| crystal | symmetry | method | remark | mean atomic volume [Å³/atom] | experimental value |
|---|---|---|---|---|---|
| Rh8Co | I4/mmm | DFT (PBEsol) | not the ground state | 13.2 | - |
| CuLaSrTe3 | P2_1/m | r2SCAN+D3(BJ)-ATM | - | 32.9 | - |
| RhV | Cmmm | PET-OMat-S (machine-learned potential) | - | 13.7 | RhV (P4/mmm): volume = 13.58 Å³/atom (diffraction) |
| GaMnRh2 | Fm-3m | PET-OMat-S (machine-learned potential) | - | 13.8 | - |
| AgAu7Cd2 | Cm | r2SCAN meta-GGA | - | 17.9 | - |
| C4Cu4N4S2SeTe | Cm | r2SCAN meta-GGA | - | 19.1 | - |
| Ba4Br4Ge | C2/m | DFT (PBEsol) | - | 42.0 | - |
| GeO4Sr2 | I4/mmm | DFT (PBEsol) | doubtful: it relaxed to a cell whose proportions differ from the given one's by over 8% | 12.9 | - |
| LaRu2In2B | P4/mmm | DFT (PBEsol) | - | 18.3 | - |
| Mo3Nb12W | I4/mmm | SOGGA | - | 16.7 | - |
| Al3CuNi | Cmcm | MACE-MPA-0 (machine-learned potential) | - | 13.5 | - |
| NiPt7Sn8 | P-3m1 | PET-OMat-S (machine-learned potential) | - | 20.4 | - |
| AuIn2 | I4/mcm | SG4 | - | 21.5 | AuIn2 (Fm-3m): volume = 22.91 Å³/atom (diffraction) |
| Ta4V3 | C2/m | DFT (PBEsol) | - | 15.7 | - |
| Mg4SiGeO8 | F-43m | HSE06 hybrid DFT | - | 9.7 | - |
| CaF6In | Fm-3m | r2SCAN meta-GGA | - | 20.0 | - |
| CsKMgSnS4 | I222 | DFT (PBEsol) | - | 26.9 | - |
| BaLa2MgO5 | Immm | WC | - | 15.3 | - |
| CuC4NH3I | P-1 | r2SCAN+D3(BJ) | - | 12.6 | - |
| Hg3MgS3Se | R3m | DFT (PBEsol) | - | 25.5 | - |
| LaCO | C2/m | optB88-vdW | - | 17.3 | - |
| Pd5SnAs2 | Immm | r2SCAN meta-GGA | - | 17.0 | - |
| Ag2Ti | P6/mmm | DFT (PBEsol) | - | 16.5 | - |
| CaMgNi3O8 | Cm | r2SCAN meta-GGA | - | 10.4 | - |